DFT results

r2SCAN meta-GGA gives pyrite-type PbO2 a volume of 13.0 Å³ per atom. Measurements on PbO2 (P42/mnm) find a volume of 13.88 Å³/atom (diffraction). r2SCAN meta-GGA predicts that HfGe2BiO8 [I-4m2] has a volume of 12.4 Å³ per atom. r2SCAN meta-GGA predicts that fcc La has a volume of 36.7 Å³ per atom. In the lab, it shows a volume of 37.13 Å³/atom (diffraction). PET-MAD-S 1.6 (machine-learned potential) predicts that La3PdPtGe2 [C2/c] has a volume of 25.3 Å³ per atom. PET-OMat-S (machine-learned potential) gives Pd6SnSb2 [P-62m] a volume of 17.6 Å³ per atom. DFT (PBEsol) predicts that InGa3Al2N6 [R3] has a volume of 11.7 Å³ per atom. DFT (PBEsol) gives CaCo2P2 [P4/nmm] a volume of 13.5 Å³ per atom. PET-OMat-S (machine-learned potential) predicts that Hf4Ti2PdSb [Pm] has a volume of 19.6 Å³ per atom.